Simulation summary

Within LDA, the (10$\bar{1}$0) face of Fe$_3$As (P6$_3$/mmc) (13.0 Å film) (remark: doubtful: it includes the strain energy of another functional's geometry) is found to have a surface energy of 1.78 J/m2.
Within BEEF-vdW, Si substituting for Ga (next to 1 Au and 2 Ga) in Sc3Au2Ga4 (C2/m) (1 in 16) is found to have a density of states within about 0.4 eV of the Fermi level of 0.496 states/eV per atom.
A neutral C interstitial in Co2Pt2Ni3 (C2/m) (28-atom cell) was studied in PBEsol, where its density of states within about 0.4 eV of the Fermi level equals 1.213 states/eV per atom, its spin polarisation near the Fermi level equals -51.66 %, its net spin moment of the cell equals 22.2 μB and its largest spin moment on one atom equals 1.815 μB.
The (010) face of InGaPAs (Pmm2) (10.2 Å film) was studied in HSE06, where its surface energy equals 0.64 J/m2.
Within PBEsol, NiAgCu$_2$In$_2$ (P3m1) is found to have a calculated band gap of 0.00 eV.
Within HISS+SOC, the (001) face of AuZn (P2$_1$3) (10.0 Å film) is found to have a work function of 4.72 eV.
A manganese dopant on a cobalt site (MnCo) in Heusler TaCo$_2$Al (1 in 16) was studied in rev-vdW-DF2, where its density of states within about 0.4 eV of the Fermi level equals 0.555 states/eV per atom, its spin polarisation near the Fermi level equals 7.28 %, its net spin moment of the cell equals 13.77 μB and its largest spin moment on one atom equals 1.029 μB.
Within r2SCAN, Hg substituting for Ga in LaAuGa2Al4 (P4/mmm) (1 in 8) is found to have a density of states within about 0.4 eV of the Fermi level of 0.219 states/eV per atom.
Within r2SCAN, Mg$_5$Hf$_3$ (P4/mmm) is found to have a density of states within about 0.2 eV of the Fermi level of 0.624 states/eV per atom.
Within HSE06, La$_4$Cu$_8$Ge$_2$SbP$_5$ (Fmm2) is found to have a density of states within about 0.4 eV of the Fermi level of 0.123 states/eV per atom and an energy of mixing from La2Cu4GeSb3 and La2Cu4GeP3 in the P-4m2 structure of 7.501 meV/atom.
Within r2SCAN, the (100) surface of Ca2Ni2GaC (Immm) (6.0 Å film) is found to have a mean distance to the nearest neighbour of 2.142 Å, a distance between the film's outermost nuclei of 4.092 Å and a shortest distance between two atoms of 1.747 Å.
Within r2SCAN+SOC, the (110) face of La$_5$AgIn$_4$ (P4/mmm) (10.4 Å film) (remark: doubtful: it includes the strain energy of another functional's geometry) is found to have a surface energy of 0.76 J/m2.
Within HSE06, the (010) face of NiSn$_2$ (Pnma) (8.0 Å film) is found to have a density of states within about 0.2 eV of the Fermi level of 0.423 states/eV per atom.
RaFAt (P4/nmm) was studied in PET-MAD-S 1.6 (machine-learned potential), where its shear modulus (Hill average) equals 10.35 GPa, its Young's modulus (Hill average) equals 26.99 GPa, its elastic constant C11 equals 43.68 GPa, its elastic constant C12 equals 17.29 GPa, its elastic constant C13 equals 16.00 GPa and its elastic constant C33 equals 27.01 GPa.
Within PBEsol, PdAu2In3Sn (P-1) (remark: doubtful: the cell and its end members may not have kept one structure) is found to have an energy of mixing from PdAu2Sn4 and PdAu2In4 in the C2/m structure of -0.309 meV/atom.
A gallium dopant on a germanium site (GaGe) (site 1 of 6) in Ge$_{11}$Si (C2) (1 in 44) was studied in HSE06, where its calculated widest gap near the Fermi level equals 0.657 eV and its calculated gap between filled and empty levels equals 0.000 eV.
Within r2SCAN, a neutral platinum vacancy defect (VPt) (next to 3 Ca and 6 Ge) in CaPtGe (P31m) (27-atom cell, from the pure elements) is found to have a formation energy of 2.39 eV.
Within r2SCAN, wurtzite-stannite Cu$_2$CdGeS$_4$ is found to have a lattice constant a of 7.698 Å, a lattice constant b of 6.537 Å and a lattice constant c of 6.292 Å. In experiments on Cu2CdGeS4 (Pmn21), a = 7.692, b = 6.555, c = 6.299 Å (diffraction, on the paper's own axes).
Within HISS, a freestanding sheet of In$_3$SeF$_7$ (remark: doubtful) is found to have an electron affinity of 3.84 eV.
Within PBEsol, the (100) surface of Rb2VCl3F (Immm) (6.3 Å film) (remark: not the ground state) is found to have a largest spin moment on one atom of 2.261 μB.
Neutral oxygen in an interstitial position (O$_{\mathrm{i}}$) in Fr$_2$Na$_3$Br$_5$ (C2/m) (30-atom cell) was studied in LAK, where its net spin moment of the cell equals 2 μB.
Ni5O8 (R-3m) was studied in LDA, where its density of states within about 0.4 eV of the Fermi level equals 0.567 states/eV per atom and its largest spin moment on one atom equals 0.000 μB.
Within PBEsol, a neutral H interstitial in Pd3SbO8 (R-3m) (24-atom cell, from the pure elements) is found to have a formation energy of -0.93 eV.
Within PET-OMat-S (machine-learned potential), Co$_3$Ga$_2$ (P4/mmm) is found to have a lowest optical phonon at the zone centre (negative if imaginary) of 76.56 cm⁻¹.
A nitrogen dopant on a sulfur site (NS) (site 2 of 4) in MnSb$_2$S$_4$ (P$\bar{1}$) (1 in 16) was studied in HSE06 (remark: not the ground state; doubtful: it includes the strain energy of another functional's geometry), where its substitution energy equals 2.55 eV.
Cr substituting for V in Ta2V3Mo (R-3m) (1 in 12) was studied in r2SCAN (remark: doubtful: the average over energy may be far from the value at the Fermi level itself, and can even change the other way), where its density of states within about 0.4 eV of the Fermi level equals 0.541 states/eV per atom.
The (100) face of trirutile LiNbWO$_6$ (9.4 Å film) was studied in optPBE-vdW (remark: doubtful: it includes the strain energy of another functional's geometry), where its surface energy equals 0.91 J/m2.
Mn6Ga5Al (Cmmm) was studied in HSE06, where its calculated band gap equals 0.00 eV.
Within PBEsol+U, the (001) face of FeVO$_4$-IV (9.5 Å film) (remark: not the ground state) is found to have an electron affinity of 5.15 eV.
Within HISS+SOC, the (11$\bar{2}$0) face of Ca$_4$N$_2$BrI (R$\bar{3}$m) (9.3 Å film) is found to have an ionization potential of 4.08 eV.
Pt$_4$Pd$_3$Sb (I4/mmm) was studied in r2SCAN, where its density of states within about 0.2 eV of the Fermi level equals 0.987 states/eV per atom.
Within HLE16, RbKSe5 (Cm) is found to have a mean electronic relative permittivity of 6.054 and a long-wavelength refractive index (mean over directions) of 2.461.